DFT results

compound & space group & functional & magnetic moment [μB per atom] & experiment \\
\hline
cubic double perovskite Sr$_2$CrReO$_6$ & - & r2SCAN & 0.10 & Sr2CrReO6 (Fm-3m): saturation moment per atom = 0.129 μB (film, magnetometry) \\
FeInO$_2$Cl$_2$ & Pmm2, no. 25 & r²SCAN+U+rVV10 & 0.00 & - \\